Calculated properties

## Hf2CSi (R-3m), at 2 GPa
PBE results
near-Fermi-level density of states (DOS, window half-width ≈ 0.2 eV): 0.350 states/eV per atom

## alpha-trisilicon tetranitride, -1.5% uniaxial strain along [11-20], other dimensions held
GFN1-xTB (tight binding) results
calculated minimum vertical band gap: 4.892 eV
observed: unstrained Si3N4 (P31c): optical gap 5.6 eV (powder, diffuse reflectance edge)

## chromium manganese cobalt silicide (CrMn4Co10Si5) (R-3m)
PBE results
net spin moment: 1.2 Bohr magnetons per atom

## Pb2SSe (R-3m), on the lattice of Sn2SSe
PBEsol results
G_Hill: 35.76 GPa
Hill Young's modulus EH: 93.20 GPa
elastic modulus C11: 126.5 GPa
elastic modulus C12: 43.27 GPa
elastic modulus C13: 67.72 GPa
elastic modulus C33: 100.4 GPa

## cubic zinc thioindate (Fd-3m)
PBE results
calculated minimum vertical band gap: 1.506 eV
observed: ZnIn2S4 (hexagonal, P63mc): optical gap 2.44 eV (powder, hydrothermal flower-like particles about 1 um across, approximate value, UV-vis diffuse reflectance)

## HfGeSi2O8 (P2)
PBE results
average volume per atom: 11 Å^3/atom

## ordered Mg0.5Zn0.5O (Pmn2_1), +1.6% biaxial strain in the (001) plane, other dimensions held
PBE results
remark: without LO-TO splitting
highest Γ-point phonon frequency: 509 cm^-1

## AlB3N2P2 (P3m1), +1.2% biaxial strain in the (0001) plane
PBE+D3(BJ) results
average volume per atom: 11 Å^3/atom

## ordered Cd0.25Zn0.75Te (Amm2), +0.8% uniaxial strain along [001]
HSE06@PBE results
calculated electronic band gap: 1.6 eV

## SnO2 (tin(IV) oxide) (P6_3mc)
r2SCAN+D3(BJ) results
calculated electronic band gap: 2.4 eV
observed: SnO2 (P42/mnm): band gap 3.5 eV (approximate)

## zinc tin bromide (ZnSnBr6), free-standing 2D crystal, +1% biaxial strain in its plane
RPBE+D3 results
remark: doubtful: the differences between the cells may be largely numerical noise or rounding
hole effective mass mh* harmonically averaged over directions: 1.980 m0

## Li-Ru-In compound LiRuIn2 (Fm-3m), +1.5% biaxial strain in the (110) plane
SevenNet-0 (machine-learned potential) results
remark: without LO-TO splitting
highest Γ-point phonon frequency: 252 cm^-1